DFT results

When Ga$_5$Al$_2$Sb$_7$ in I$\bar{4}$m2, #119 is calculated with GGA-PBEsol, the volume is 29 Å³ per atom. When TiHfTaSe6 in P3m1 is calculated with r2SCAN+rVV10, the volume is 23 Å³ per atom. We ran GFN1-xTB (tight binding) on Al$_4$GaNP$_4$ in Imm2, #44 (uniaxially strained by +2% along [001]) and found that its volume is 20 Å³ per atom. We ran GGA-PBEsol on Fe$_2$Mn$_7$ in P$\bar{6}$2m, #189 and found that its volume is 10 Å³ per atom. When Co$_6$Sn$_5$Al in Cmmm, #65 is calculated with MACE-MPA-0 (machine-learned potential), the volume is 15 Å³ per atom. Experiment gives Sb2S3 (Pnma) a volume of 24.37 Å³/atom (diffraction). When Sb$_2$S$_3$ in P2$_1$/m, #11 is calculated with MACE-MPA-0 (machine-learned potential), the volume is 29 Å³ per atom. When InGa$_3$Al$_3$As$_7$ in R3m, #160 is calculated with HSE, the volume is 24 Å³ per atom. When In$_4$NAs$_3$ in P3m1, #156 (uniaxially strained by +3% along [0001]) is calculated with r²SCAN, the volume is 25 Å³ per atom. When Al$_6$PAs$_5$ in R3, #146 is calculated with PET-MAD-S 1.6 (machine-learned potential), the volume is 23 Å³ per atom. When Co$_2$Ni$_3$Pd$_3$ in P2/m, #10 (uniaxially strained by -2% along [010]) is calculated with EAM (force field), the volume is 13 Å³ per atom. Experiment gives CuGaS2 (I-42d) a volume of 18.75 Å³/atom (diffraction). When CuAu-ordered CuGaS$_2$ is calculated with PET-OMat-S (machine-learned potential), the volume is 19 Å³ per atom. We ran GGA-PBEsol on Sb$_3$GaN$_4$ in P3m1, #156 and found that its volume is 18 Å³ per atom. When unstrained BaYb2NiO5 (Immm) is measured, the volume is 13.11 Å³/atom (diffraction). When BaYb$_2$NiO$_5$ in Immm, #71 (uniaxially strained by +0.75% along [001]) is calculated with r²SCAN, the volume is 13 Å³ per atom. When CdMgSe2 in P3m1 is calculated with r²SCAN, the volume is 28 Å³ per atom. As measured, unstrained Ti3Cu4 (I4/mmm) has a volume of 13.86 Å³/atom (diffraction). When Ti$_3$Cu$_4$ in I4/mmm, #139 (under biaxial strain of +1.2% in the (001) plane) is calculated with EAM (force field), the volume is 15 Å³ per atom. We ran HSE on Cu2ZnGeS3Te in P1, triclinic (under 6 GPa pressure) and found that its volume is 19 Å³ per atom. We ran PET-OMAD-S (machine-learned potential) on ordered Ga$_{0.5}$Al$_{0.5}$N in P3m1, #156 (ordering with P3m1 symmetry, 50% of pairs unlike) and found that its volume is 11 Å³ per atom. When WMoPAs$_3$ in Cm, #8 is calculated with r²SCAN, the volume is 16 Å³ per atom. Experimentally, C3H6NSb (C2/c) at ambient pressure has a volume of 12.48 Å³/atom (173 K, diffraction). When C$_3$H$_6$NSb in C2/c, #15 (at a pressure of 4 GPa) is calculated with rVV10, the volume is 10 Å³ per atom. As measured, C6H6N2OS2 (P21) at ambient pressure has a volume of 11.79 Å³/atom (203 K, diffraction). We ran rVV10 on C$_6$H$_6$N$_2$OS$_2$ in P2$_1$, #4 (at a pressure of 1 GPa) and found that its volume is 11 Å³ per atom. When CdCoF$_5$ in Immm, #71 (magnetic moments reversed on every other (001) plane) is calculated with GGA-PBEsol, the volume is 14 Å³ per atom. When MgNi$_2$O$_3$ in Cmmm, #65 is calculated with GGA-PBEsol, the volume is 10 Å³ per atom. When MgCdO2 in P4/nmm is calculated with GGA-PBEsol, the volume is 11 Å³ per atom. Experimentally, unstrained B (R-3m) has a volume of 7.32 Å³/atom (diffraction). When α-B (uniaxially strained by -0.8% along [11$\bar{2}$0]) is calculated with r²SCAN, the volume is 7 Å³ per atom. When LiGaMn$_2$O$_6$ in R3, #146 (magnetic moments reversed on every other (0001) plane) is calculated with r²SCAN, the volume is 9 Å³ per atom. We ran r²SCAN on Ca$_3$SrNb$_2$O$_9$ in P$\bar{3}$m1, #164 and found that its volume is 15 Å³ per atom. When Mg$_2$SiS$_4$ in P$\bar{3}$m1, #164 is calculated with HSE, the volume is 20 Å³ per atom. We ran PET-OMat-S (machine-learned potential) on Pt$_4$AuCu$_5$ in P4/mmm, #123 and found that its volume is 14 Å³ per atom. When Pb3S2Te in P-3m1 is calculated with r²SCAN, the volume is 29 Å³ per atom. We ran GAM on Mn$_2$CoIn in F$\bar{4}$3m, #216 (under biaxial strain of +3.6% in the (001) plane) (remark: doubtful) and found that its volume is 16 Å³ per atom. Experimentally, PuSi (Pnma) has a volume of 21.85 Å³/atom (diffraction). We ran r²SCAN on PuSi in Pm$\bar{3}$m, #221 and found that its volume is 21 Å³ per atom. When CoAg$_4$Cu$_5$ in P3m1, #156 is calculated with PET-OMat-S (machine-learned potential), the volume is 14 Å³ per atom.